First-principles data

Within r2SCAN+D4, CH$_3$OSCl (space group #14) is found to have a net moment of 0.00 μB/atom.
Within r²SCAN, YMnSi (space group I4/mmm) is found to have a net moment of 0.00 μB/atom.
Within PBE0, NaAuSb (space group Pnma) is found to have an energy of formation of -0.36 eV/atom.
Within r2SCAN+U, V$_5$O$_6$ (space group #2) is found to have a net moment of 0.00 μB/atom.
Cs$_2$PbSe$_2$ (space group #15) was studied in PBE, where its volume equals 45.0 Å³/atom.
CdSbAsO$_6$ (space group #149) was studied in r2SCAN+rVV10, where its energy of formation equals -1.52 eV/atom.
Within r2SCAN+U, LiCrVO$_4$ (space group #74) is found to have a density of 4.09 g/cm³ and an energy above competing phases of 23 meV/atom.
Within HSE06, K$_2$AsO$_2$(N$_3$) (space group #40) is found to have a calculated least direct gap of 4.30 eV.
Within PBE, Mn3CoSi (space group P213) is found to have a density of 7.31 g/cm³, an energy above competing phases of 49 meV/atom, a cohesive energy of 4.50 eV/atom and a states at Fermi level of 0.98 per eV per atom.
CsAlSe$_2$ (space group #15) was studied in r²SCAN, where its density equals 3.79 g/cm³.
Within r²SCAN, Ir$_6$Al$_7$Si$_5$ (space group #8) (spin polarisation off) is found to have an energy of formation of -0.72 eV/atom.
Within DD-r2SCANH with spin-orbit coupling, K$_2$Ta$_3$Cl$_9$ (space group #12) is found to have a calculated band gap of 2.54 eV.
Ag$_3$CrO$_4$F (space group #215) was studied in r²SCAN, where its volume equals 14.2 Å³/atom.
RbLuCdF6 (space group P-6) was studied in r²SCAN, where its net moment equals 0.00 μB/atom.
Within r²SCAN, TaPd$_6$In (space group #123) is found to have a volume of 15.6 Å³/atom.
Within PBE, CsRbTeO$_3$ (space group #173) is found to have a density of 4.20 g/cm³, an energy above competing phases of 19 meV/atom and a cohesive energy of 3.67 eV/atom.
B1 LaAs was studied in the RPA on formation and cohesion (on PBEsol's orbitals), where its formation energy by the RPA equals -1.65 eV per atom. Measurements on it find a formation enthalpy of -73 kcal/mol (NaCl structure).
MoO$_2$F$_2$ (space group #42) was studied in r²SCAN, where its volume equals 13.2 Å³/atom.
Within r2SCAN+D3, LiBiO$_2$ (space group #72) is found to have a volume of 14.0 Å³/atom. When LiBiO2 (Ibam) is measured, the volume is 14.51 Å³/atom (diffraction).
MnFeSb (space group #216) was studied in r²SCAN, where its energy of formation equals 0.01 eV/atom.
WN$_2$ (space group #187) was studied in r²SCAN, where its energy of formation equals -0.36 eV/atom.
Within r2SCAN+U, FeRuI6 (space group P-31m) is found to have a largest atomic moment of 3.85 μB, a magnetisation of 0.00 T and a lead of parallel spins over the best other order of -5 meV per magnetic atom.
Within r²SCAN, Al$_3$Nb$_6$O$_{11}$ (space group #164) is found to have a volume of 11.2 Å³/atom.
Bi2S3 (space group R-3c) was studied in HSE06, where its calculated band gap equals 1.48 eV. In experiments on Bi2S3 (orthorhombic, Pnma), the band gap is 1.3 eV.
orthorhombic perovskite LaYO$_3$ was studied in r²SCAN, where its density equals 6.00 g/cm³, its energy above competing phases equals 16 meV/atom and its cohesive energy equals 7.08 eV/atom.
CrCl3 (space group C2/m) was studied in r2SCAN+U+rVV10 (remark: the magnetic order is undecided), where its largest atomic moment equals 2.74 μB, its magnetisation equals 0.39 T and its lead of parallel spins over the best other order equals 0.0 meV per magnetic atom. In the lab, CrCl3 (hexagonal) shows an ordered moment of 2.7 μB (for Cr, neutron diffraction). In the lab, CrCl3 (phase not stated) shows a saturation magnetisation of 0.388 T.
Within r²SCAN, Ag$_2$BaPbSe$_4$ (space group #23) is found to have a density of 6.23 g/cm³, an energy above competing phases of 63 meV/atom, a cohesive energy of 3.36 eV/atom and a states at Fermi level of 0.077 per eV per atom.
Within r²SCAN, V3PdC (space group Pm-3m) is found to have a calculated band gap of 0.00 eV.
chalcopyrite ZnSiN$_2$ was studied in r²SCAN, where its calculated least direct gap equals 3.91 eV.
Within HSE06, Li$_2$CaTiO$_4$ (space group #121) is found to have a calculated band gap of 6.25 eV.
calcite-type FeBO$_3$ was studied in r2SCAN+rVV10, where its mean altermagnetic splitting equals 0.067 eV and its lead of the best altermagnetic order over the best other equals 55.0 meV per magnetic atom.
Within HSE06, CsNaBa$_2$U$_2$O$_9$ (space group #164) is found to have a calculated least direct gap of 3.81 eV.